[r²SCAN+rVV10] diamond cubic silicon [Fd3̄m] (remark: without LO-TO splitting): highest zone-center phonon frequency = 520 cm⁻¹ [observed: highest zone-centre phonon = 520.9 cm⁻¹ (Raman)]
[DFT-PBEsol] Hg₂Cd₄Se₃Te₃ [P3m1], lattice parameters set to Hg₂Zn₄Se₃Te₃ values: mean distance to the nearest neighbour = 2.579 Å, mean distance from the Cd site to its 4 nearest neighbours = 2.596 Å
[DFT (LDA)] ReMoO₅ [Cc] (remark: doubtful: the average over energy may be far from the value at the Fermi level itself, and can even change the other way): density of states within about 0.4 eV of the Fermi level = 0.360 states/eV per atom
[DFT-PBE] Pd6GeBi [R-3m], +3% biaxial strain in the (0001) plane: density of states within about 0.2 eV of the Fermi level = 0.611 states/eV per atom, energy relative to the unstrained cell = 18.31 meV/atom, mean in-plane stress, positive in tension = 5.814 GPa
[BLYP] PbSrPt2O6 [P-6m2] (remark: doubtful: it includes the strain energy of another functional's geometry): formation energy = -1.2 eV per atom
[DFT-r2SCAN] TaTi₄C₅ [R3̄m], under uniaxial strain of -1.5% in the [0001] direction: volume = 10 Å³ per atom
[DFT-r2SCAN] NaBiS2 [R-3m], +2% uniaxial strain along [11-20]: energy relative to the unstrained cell = 2.287 meV/atom, uniaxial stress, positive in tension = 1.529 GPa
[DFT-PBEsol] Pt₂Pd₂GeSi₃ [Pm]: density of states within about 0.4 eV of the Fermi level = 0.258 states/eV per atom
[DFT-PBEsol] ScAlN₂ [P3̄m1], -0.75% (0001) biaxial strain (remark: without LO-TO splitting): highest zone-center phonon frequency = 759 cm⁻¹
[DFT-PBEsol] Ba₂TiNbO₆ [P4/mmm] (remark: doubtful: it includes the strain energy of another functional's geometry): formation energy = -3.2 eV per atom
[DFT-PBEsol] PdCoNi₆ [R3̄m]: lattice constant a = 3.966 Å, lattice constant c = 19.50 Å, density = 9.701 g/cm³, mean distance to the nearest neighbour = 2.371 Å, shortest distance from Ni to its first shell of neighbours = 2.337 Å, longest distance from Ni to its first shell of neighbours = 2.930 Å
[DFT-PBE] IrAl [P3m1], -1% (0001) biaxial strain: volume = 14 Å³ per atom
[DFT-PBEsol] Ti₂MoN₃ [P3̄m1]: lattice constant a = 2.955 Å, lattice constant c = 7.493 Å, density = 6.847 g/cm³, mean distance to the nearest neighbour = 2.103 Å, shortest distance from N to its first shell of neighbours = 2.086 Å, longest distance from N to its first shell of neighbours = 2.160 Å
[PET-OMat-S (machine-learned potential)] LaNdH₆ [R3̄m], -3% [112̄0] uniaxial strain, lateral dimensions fixed: energy relative to the unstrained cell = 4.871 meV/atom, uniaxial stress, positive in tension = -5.093 GPa
[DFT-PBE] In₅As₃Sb₂ [R3m], lattice parameters set to Ga₅As₃Sb₂ values: mean distance to the nearest neighbour = 2.542 Å, mean distance from the In site to its 4 nearest neighbours = 2.577 Å
[PBE+D3(BJ)] Mo2SSe2Te [P3m1], +1.5% biaxial strain in the (0001) plane, other dimensions held: lowest optical phonon at the zone centre (negative if imaginary) = 29.97 cm⁻¹
[DFT-PBEsol] MgCd₂O₃ [Imm2]: calculated smallest direct gap = 0.502 eV
[DFT-PBEsol] ScAlAs₂ [P4/mmm]: lattice constant a = 3.763 Å, lattice constant c = 5.453 Å, density = 4.769 g/cm³, mean distance to the nearest neighbour = 2.661 Å
[DFT-PBEsol] Cd₄HgTe₅ [R3m]: shear modulus (Hill average) = 14.44 GPa, Young's modulus (Hill average) = 38.89 GPa, elastic constant C11 = 65.56 GPa, elastic constant C12 = 33.06 GPa, elastic constant C13 = 28.64 GPa
[DFT-PBE] V2Ni [Fm-3m]: lattice constant a = 5.586 Å, density = 6.118 g/cm³, mean distance to the nearest neighbour = 2.419 Å, shortest distance from V to its first shell of neighbours = 2.419 Å, longest distance from V to its first shell of neighbours = 2.419 Å
[PBE+U] KNiTlF₆ [Imma]: volume = 18 Å³ per atom
[PBE+D2] TiO₂ (titanium dioxide) [P3₂21], -0.8% (0001) biaxial strain: volume = 19 Å³ per atom [observed: unstrained TiO2 (P42/mnm): volume = 10.39 Å³/atom (diffraction)]
[DFT-PBEsol] α-manganese telluride: volume = 22 Å³ per atom [observed: volume = 26.62 Å³/atom (diffraction)]
[GFN1-xTB (tight binding)] SnGe₄Si [Imm2], -1% (001) biaxial strain: volume = 25 Å³ per atom
[PET-MAD-S 1.6 (machine-learned potential)] Cs₂Ag₂TiSe₄ [P4₂/mcm]: volume = 31 Å³ per atom
[DFT-r2SCAN] In₂GeSiO₇ [Cm]: mean electron effective mass = 0.31 electron masses
[DFT-PBEsol] MgZnO₂ [P4/mmm], -3% (001) biaxial strain (remark: without LO-TO splitting): highest zone-center phonon frequency = 480 cm⁻¹
[optB88-vdW] 2H-WS2 [P63/mmc]: bulk modulus = 62 GPa [observed: bulk modulus = 61 GPa]
[DFT-PBE] SnGe₃Si₂N₈ [Pm], under +4.5% shear between [001] and [010] (remark: doubtful): hole mass (harmonic mean over directions) = 1.471 m_e
[DFT (LDA)] LiLaCdP₂ [Pmmm], external pressure of 10 GPa: density of states within about 0.2 eV of the Fermi level = 0.209 states/eV per atom
[DFT-PBE] HgSn₃S₄ [R3̄m]: volume = 24 Å³ per atom
[DFT-PBEsol] In2O3 [C2/m], +1% uniaxial strain along [001], other dimensions held: calculated smallest direct gap = 0.865 eV [observed: unstrained In2O3 (cubic bixbyite, Ia-3): band gap = 2.7 eV (single crystal, photoemission)]